Computed values

RbFeAlF6 (Imma, #74) by r2SCAN meta-GGA => maximum atom-resolved spin moment 3.710 μ_B
BaRh2B2 (I4/mmm, #139) by MS-PBEl => volume 18 Å3/atom [lab value: volume = 17.24 Å³/atom (diffraction)]
PbSO3 (P21/m), +3.6% shear strain between [010] and [100] by r2SCAN meta-GGA => electron band mass 0.71 m_0
CuCoS2 (P63/mmc) by HSE06 hybrid DFT => calculated band gap 1.2 eV
MgZn3SSe3 (P3m1) by DFT (PBEsol) => lattice parameter a 3.976 Å, cell length c 13.14 Å, crystal density 4.517 g cm⁻³, average nearest-neighbor distance 2.413 Å
Ge2Bi2S5, free-standing 2D crystal, same cell size and shape as Ge2Bi2Se5 by HSE06 hybrid DFT => calculated E_g (direct) 1.262 eV, directionally averaged hole effective mass (harmonic mean) 1.016 m_0
BiSc3O6 (R-3, #148) by TASK => absorption edge at α = 10 μm⁻¹ 4.915 eV, R(589 nm) 12.54 %, refractive index at 589 nm 2.097, k (589 nm) 0.000, refractive index at 193 nm 2.976, k (193 nm) 1.035
ordered Mg0.75Zn0.25Se0.5Te0.5 (Pmm2, #25) by r2SCAN meta-GGA (remark: doubtful) => directionally averaged hole effective mass (harmonic mean) 0.446 m_0
GaIn3AlN5 (R3m), on the lattice of ScIn3AlN5 by r2SCAN+D3(BJ)-ATM => calculated band gap 0.4 eV
Cs2Hg2Br2I3Cl (Pm), +1.6% uniaxial strain along [001], other dimensions held by r2SCAN meta-GGA => average nearest-neighbor distance 2.826 Å, shortest bond length from I to its first coordination sphere 2.745 Å
HfIrNi (Cmcm) by r2SCAN meta-GGA => enthalpy of formation -0.7 eV per atom
Ca2H3Br (P-3m1), +1.6% uniaxial strain along [0001] by DFT (PBEsol) => volume 15 Å3/atom
B6NP4As (P3m1, #156), at 10 GPa by HSE06 hybrid DFT => volume 10 Å3/atom
Zr2ScCo3 (Immm, #71) by MACE-MPA-0 (machine-learned potential) => polycrystalline shear modulus in the Voigt-Reuss-Hill approximation 44.35 GPa, polycrystalline Young's modulus (Hill) 119.4 GPa, ν_H 0.346, polycrystalline longitudinal sound velocity 5.197 km s⁻¹, transverse wave speed c_T in a polycrystalline solid 2.521 km s⁻¹, elastic Debye temperature θ_D 334.5 K
MnCo5P (P4/mmm, #123) by WC => magnetization M 0.3 Bohr magnetons per atom
ordered Mg0.25Hg0.75S (R3m, #160), +2.4% equibiaxial strain in (0001) by MACE-MPA-0+D3(BJ) (machine-learned potential) => energy relative to the unstrained structure 8.285 meV per atom, avg. in-plane stress (+ = tension) 2.186 GPa
Ti3Fe4Ga (P4/mmm, #123) by SCAN => volume 12 Å3/atom
SnY4S7 (P-3m1, #164) by HSE06 hybrid DFT => calculated E_g (direct) 2.115 eV
SrPd2Sn2 (P4/nmm, #129) by DFT (PBEsol) (remark: without LO-TO splitting) => top zone-centre optical mode 190 cm^-1
Cu2AsCl (P3m1, #156), at 4.5 GPa by PBEsol+D3(BJ) => mean density of states in a window of roughly ±0.2 eV centred on E_F 0.313 states/eV per atom, average Fermi velocity 5.803 10⁵ m/s
T-phase bismuth ferrite, [110] axis strained uniaxially by +2.4% by PBEsol+SOC => magnetization M 0.0 Bohr magnetons per atom [lab value: BiFeO3 (perovskite): saturation moment per atom = 0.01 μB (in a saturating field, 5 K, weak ferromagnetism of canted antiferromagnet, epitaxial film, SQUID magnetometry)]
Mg2Y3Tl (P-3m1, #164) by r2SCAN+rVV10 => mean density of states in a window of roughly ±0.2 eV centred on E_F 0.781 states/eV per atom
PdGe4 (P3121, #152) by PET-OMat-S (machine-learned potential) => enthalpy of formation -0.1 eV per atom
C2H6N10S2 (P-1), +0.5% biaxial strain in the (001) plane by rVV10 => calculated E_g (direct) 2.199 eV
silver(III) oxide (Ag2O3) (Fdd2, #43) by r2SCAN meta-GGA => calculated band gap 0.7 eV
Pb3Hg2SSe4 (R3m, #160) by HSE06 hybrid DFT (remark: doubtful: it includes the strain energy of another functional's geometry) => enthalpy of formation -0.4 eV per atom
AlGaNAs (Pmm2, #25), Pmm2 ordered phase, 22% dissimilar pairs by r2SCAN meta-GGA => enthalpy of formation -0.5 eV per atom
ordered Mg0.5Zn0.375Cd0.125Se (C2, #5) by TM (remark: doubtful: it includes the strain energy of another functional's geometry) => enthalpy of formation -0.9 eV per atom
NiMoSb2 (P63/mmc, #194) by HSE06 hybrid DFT => mean density of states in a window of roughly ±0.2 eV centred on E_F 0.282 states/eV per atom, polycrystalline shear modulus in the Voigt-Reuss-Hill approximation 72.79 GPa, polycrystalline Young's modulus (Hill) 187.2 GPa, elastic stiffness c11 204.2 GPa, elastic stiffness c12 101.2 GPa, elastic stiffness c13 119.5 GPa
plutonium oxyfluoride (PuOF) (P4/nmm, #129) by HSE06 hybrid DFT => volume 15 Å3/atom
TiMnIr6 (P-6m2, #187) by r2SCAN meta-GGA => bulk modulus 288 GPa
Ti4PtGa (I422) by MS-B86bl => calculated band gap 0.0 eV